Simulation summary

crystal & space group & case & functional & remark & computed band gap [eV] & observed \\
\hline
ordered Ta$_{0.5}$Nb$_{0.5}$As & No. 44 & (001) in-plane biaxial strain of +1% & LDA (VWN) & - & 0.00 & - \\
ScAlO$_{3}$ & No. 127 & - & HSE06 hybrid DFT & - & 3.81 & - \\
AlSb & - & - & DFT-LDA & - & 1.16 & band gap = 1.6 eV (300 K) \\
HfO2 & P42/nmc & +0.5% biaxial strain in the (001) plane & r2SCAN meta-GGA & - & 4.77 & unstrained HfO2 (amorphous): band gap = 5.7 eV (electron energy loss spectroscopy) \\
Cd$_{3}$Zn$_{3}$Se$_{2}$Te$_{4}$ & No. 156 & +2% uniaxial strain parallel to [1-100] & HSE06@PBE & - & 0.80 & - \\
S₂Se₂VW & P3m1 & cell parameters taken from WMoS₂Se₂ & PBE+D3(BJ) & - & 0.00 & - \\
WAl$_{2}$ & No. 194 & - & DFT (PBEsol) & - & 0.00 & - \\
ordered WS$_{0.5}$Se$_{1.5}$ & No. 164 & under 1.5 GPa pressure & r2SCAN meta-GGA & - & 0.68 & - \\
cubic perovskite BaTiO$_{3}$ & - & - & r2SCAN meta-GGA & - & 2.19 & band gap = 3.41 eV (thermal gap from high-temperature equilibrium conductivity (above 600 C), conductivity minimum vs PO2) \\
Bi & Pmma & - & DFT (PBEsol) & - & 0.00 & Bi (phase not stated): band gap = 0.8 eV (monolayer, planar honeycomb bonded to SiC(0001), topologically nontrivial gap) \\
TiGeO$_{4}$ & No. 216 & constrained to the SnGeO$_{4}$ lattice & DFT (PBEsol) & - & 3.61 & - \\
Mg$_{2}$ZrTiO$_{6}$ & No. 123 & under 5 GPa pressure & revPBE & - & 1.34 & - \\
SnSb$_{2}$Te$_{4}$ & - & ultrathin sheet & HSE06@PBE & - & 0.75 & - \\
InP & - & - & DFT (PBE) & - & 0.47 & band gap = 1.42 eV (zincblende) \\
Mg$_{2}$GeBr$_{6}$ & - & ultrathin sheet & HSE06@PBE & - & 4.02 & - \\
B20 RuSi & - & - & HSE06@PBE & doubtful: the step to a band edge, which was taken from another method's bands, may not hold here & 0.42 & band gap = 0.31 eV (activated resistivity) \\
SrTiO$_{3}$ & No. 160 & - & r2SCAN meta-GGA & - & 2.50 & SrTiO3 (perovskite): band gap = 3.2 eV (n-type anode, band-gap light photon energy) \\
K$_{2}$PbIF$_{6}$ & No. 225 & - & LAK & - & 0.00 & - \\
FePb$_{2}$TaO$_{6}$ & No. 225 & -2% uniaxial strain parallel to [001] & DFT (PBE) & not the ground state & 0.00 & - \\
GaAl2N3 & Cm & Cm order with 39% unlike pairs & HSE06@PBE & - & 4.62 & GaAl2N3 (alloy, P63mc): band gap = 4.87 eV (film, optical transmittance and reflectance) \\
WTe$_{2}$ & - & ultrathin sheet & HSEsol & doubtful: the step to a band edge, which was taken from another method's bands, may not hold here & 1.74 & - \\
ordered Ga$_{0.25}$Al$_{0.75}$N & No. 215 & (001) in-plane biaxial strain of +1.6% & r2SCAN meta-GGA & - & 3.83 & Ga0.25Al0.75N (alloy, wurtzite, P63mc): band gap = 5.25 eV (film, 300 K, deep-UV photoluminescence) \\
fluorite-type CoSi$_{2}$ & No. 225 & (001) in-plane biaxial strain of +2% & DFT-LDA & - & 0.00 & - \\
Sr2SeSO2 & Cc & +3% biaxial strain in the (001) plane & HSE06@PBE & - & 2.57 & - \\
Li$_{2}$BiNbO$_{6}$ & No. 148 & under 4 GPa pressure & HSE06@PBE & - & 2.93 & - \\
Cd$_{2}$HgZnTe$_{4}$ & No. 156 & - & r2SCAN+rVV10 & - & 0.63 & - \\
Sr$_{2}$HfZrO$_{6}$ & No. 123 & under 6 GPa pressure & HSE06@PBE & - & 5.45 & - \\
PtCo$_{3}$GeSi$_{3}$ & No. 6 & (001) in-plane biaxial strain of +2.4%, no out-of-plane cell relaxation & DFT (PBEsol) & - & 0.00 & - \\
ordered Ga$_{0.875}$Al$_{0.125}$N & No. 156 & - & DFT (PBEsol) & - & 2.06 & - \\
gamma-SnF$_{2}$ & No. 92 & - & PBE0@PBE & - & 4.79 & - \\
CdZn$_{2}$O$_{3}$ & No. 186 & - & HSE06@PBE & - & 1.65 & - \\
PbHgSSe & No. 160 & - & GLLB-SC & - & 1.03 & - \\